First-principles data

DFT (PBEsol) predicts that PtCoSi4 (No. 166) has a cell length a of 3.866 Å, a cell length c of 19.58 Å, a ρ_calc of 7.201 g cm⁻³, an average nearest-neighbor distance of 2.317 Å and a shortest interatomic distance of 2.257 Å.

DFT-LDA predicts that MgSn (No. 59) has a cell length a of 3.544 Å, a lattice constant b of 5.397 Å, a cell length c of 4.839 Å, a ρ_calc of 5.132 g cm⁻³, an average nearest-neighbor distance of 2.995 Å and a shortest interatomic distance of 2.995 Å.

DFT (PBEsol) predicts that LiCd (No. 166) has a cell length a of 3.000 Å and a cell length c of 14.37 Å.

DFT (PBEsol) gives 3R-AgInO2 a cell length a of 3.283 Å and a cell length c of 18.81 Å. When it is measured, a = 3.276, c = 18.875 Å (3-layer polytype, powder X-ray diffraction).

DFT (r2SCAN) predicts that N-site B (B_N) (next to 2 Ti and 4 Zr) in Ti2ZrCN2 (No. 107) (1 in 10) has a cell length a of 3.134 Å, a cell length c of 13.30 Å, an average distance from the dopant site to its 6 nearest neighbors of 2.250 Å and a change in cell volume per atom of 1.359 %.

DFT (PBEsol) predicts that Nb-site Sc (Sc_Nb) in a sheet of NbWS4 (1 in 6) has a cell length a of 3.244 Å, a lattice constant b of 5.646 Å, a distance between the outermost atomic planes of 3.156 Å, an average distance from the dopant site to its 6 nearest neighbors of 2.523 Å and a change in the in-plane area per atom of 0.798 %.

DFT (PBEsol) gives Mg-site Au (Au_Mg) in MgZnSiO4 (No. 74) (1 in 4) a cell length a of 5.609 Å, a lattice constant b of 5.766 Å, a cell length c of 8.736 Å, an average distance from the dopant site to its 4 nearest neighbors of 2.232 Å and a change in cell volume per atom of 2.256 %.

DFT (PBEsol) predicts that Re3Ir (I4/mmm) has a cell length a of 3.861 Å, a cell length c of 7.725 Å, a ρ_calc of 21.66 g cm⁻³, an average nearest-neighbor distance of 2.730 Å and a shortest interatomic distance of 2.730 Å.

DFT (PBE) predicts that Ti-site In (In_Ti) in tausonite (SrTiO3) (1 in 8) has a cell length a of 3.974 Å, an average distance from the dopant site to its 6 nearest neighbors of 2.096 Å and a change in cell volume per atom of 2.852 %.

rev-vdW-DF2 gives PbSb2Te4 (No. 166) a cell length a of 4.393 Å, a cell length c of 41.74 Å, a ρ_calc of 6.861 g cm⁻³, an average nearest-neighbor distance of 3.109 Å and an average interlayer distance d of 13.91 Å. In the lab, it shows a = 4.35, c = 41.712 Å (X-ray diffraction).

DFT (r2SCAN) gives W4MoC5 (No. 8) a cell length a of 7.596 Å, a lattice constant b of 2.916 Å and a cell length c of 9.895 Å.

DFT (r2SCAN) predicts that Pt-site Pd (Pd_Pt) in Ir7Pt (No. 65) (1 in 4) has a cell length a of 5.458 Å, a lattice constant b of 7.728 Å, a cell length c of 5.461 Å, an average distance from the dopant site to its 12 nearest neighbors of 2.737 Å and a change in cell volume per atom of -0.125 %.

DFT (PBEsol) predicts that As-site Se (Se_As) in InAl2P2As (No. 156) (1 in 9) has a cell length a of 4.014 Å, a cell length c of 9.817 Å, an average distance from the dopant site to its 4 nearest neighbors of 2.597 Å and a change in cell volume per atom of 0.062 %.

rev-vdW-DF2 predicts that ScGe2SbTe5 (No. 156) has a cell length a of 4.212 Å and a cell length c of 17.07 Å.

DFT (PBEsol) gives Ga3PAs2 (No. 44) a cell length a of 3.950 Å, a lattice constant b of 11.84 Å, a cell length c of 5.576 Å, a ρ_calc of 4.966 g cm⁻³, an average nearest-neighbor distance of 2.387 Å and a shortest interatomic distance of 2.355 Å.

DFT (PBE) gives La3ScGe3 (No. 187) a cell length a of 4.683 Å, a cell length c of 10.64 Å, a ρ_calc of 5.585 g cm⁻³, an average nearest-neighbor distance of 2.975 Å and a shortest interatomic distance of 2.704 Å.

DFT (r2SCAN) predicts that As-site Se (Se_As) (next to 3 Ga and 1 In) in In3GaP2As2 (No. 160) (1 in 8) has a cell length a of 4.195 Å, an average distance from the dopant site to its 4 nearest neighbors of 2.662 Å and a change in cell volume per atom of 1.271 %.

DFT (r2SCAN) predicts that K4ZnP2 (No. 166) has a cell length a of 5.631 Å and a cell length c of 26.10 Å. In experiments on K4ZnP2 (R-3m), a = 5.664 Å (single crystal, single-crystal X-ray diffraction).

DFT (PBEsol) gives Al substituting for Zn (site 1 of 2) in MgCdZn2S4 (R3m) (1 in 8) a cell length a of 3.942 Å, a cell length c of 38.65 Å, an average distance from the dopant site to its 4 nearest neighbors of 2.319 Å and a change in cell volume per atom of 1.302 %.

DFT (r2SCAN) predicts that In-site Sn (Sn_In) in zincblende InSb (No. 216) (1 in 16) has a cell length a of 6.581 Å, an average distance from the dopant site to its 4 nearest neighbors of 2.870 Å and a change in cell volume per atom of 1.052 %.

PBE+D3(BJ) gives Se-site As (As_Se) (site 2 of 4) in Ga2TeSe (No. 156) (8.33% As) a cell length a of 3.942 Å, a cell length c of 32.19 Å, an average distance from the dopant site to its 3 nearest neighbors of 2.461 Å and a change in cell volume per atom of -0.768 %.

PBE+D3(BJ) gives SnGeSSe3 (Pm) a cell length a of 6.366 Å, a lattice constant b of 3.689 Å and a cell length c of 11.81 Å.

DFT (PBEsol) gives Hf substituting for W in WMoN2 (P-3m1) (1 in 9) a cell length a of 2.840 Å, a cell length c of 5.698 Å, an average distance from the dopant site to its 6 nearest neighbors of 2.190 Å and a change in cell volume per atom of 0.923 %.

DFT (PBE) gives Zn-site Ga (Ga_Zn) (4-fold site) in ordered inverse spinel Zn2TiO4 (1 in 8) a cell length a of 6.066 Å, a cell length c of 8.501 Å, an average distance from the dopant site to its 4 nearest neighbors of 1.908 Å and a change in cell volume per atom of -0.341 %.

DFT (PBE) gives Pt-site Au (Au_Pt) in PtZn2 (No. 225) (1 in 8) a cell length a of 6.000 Å, an average distance from the dopant site to its 8 nearest neighbors of 2.673 Å and a change in cell volume per atom of 1.096 %.

DFT (r2SCAN) predicts that Sc4AlN5 (Immm) has a cell length a of 3.114 Å, a lattice constant b of 4.459 Å, a cell length c of 15.57 Å, a ρ_calc of 4.253 g cm⁻³, an average nearest-neighbor distance of 2.176 Å and a shortest interatomic distance of 2.117 Å.

DFT (r2SCAN) predicts that Ba-site La (La_Ba) in BaSrHfTiO6 (No. 216) (1 in 4) has a cell length a of 8.081 Å, an average distance from the dopant site to its 12 nearest neighbors of 2.776 Å and a change in cell volume per atom of -0.515 %.

r²SCAN+D3(BJ) gives HfPtS4 (No. 10) a cell length a of 5.777 Å, a lattice constant b of 3.590 Å, a cell length c of 5.928 Å, a ρ_calc of 6.782 g cm⁻³, a cell angle beta (conventional cell) of 91.67 degrees and an average interlayer distance d of 5.774 Å.

DFT (PBEsol) gives α-cristobalite SiO2 (No. 92) a cell length a of 5.031 Å and a cell length c of 7.015 Å. In the lab, SiO2 (P41212) shows a = 4.972, c = 6.922 Å (α-cristobalite).

DFT (r2SCAN) gives KNaSe (No. 216) a cell length a of 7.295 Å, a ρ_calc of 2.414 g cm⁻³, an average nearest-neighbor distance of 3.159 Å and an avg. distance from K to its 4 NNs of 3.159 Å.

DFT (PBEsol) gives O-site P (P_O) (site 2 of 2) in inverse trirutile Fe2TeO6 (4.17% P) a cell length a of 4.507 Å, a cell length c of 9.093 Å, an average distance from the dopant site to its 3 nearest neighbors of 2.100 Å and a change in cell volume per atom of 4.486 %.

DFT (PBE) predicts that MoB2 (No. 194) has a cell length a of 3.021 Å and a cell length c of 13.97 Å.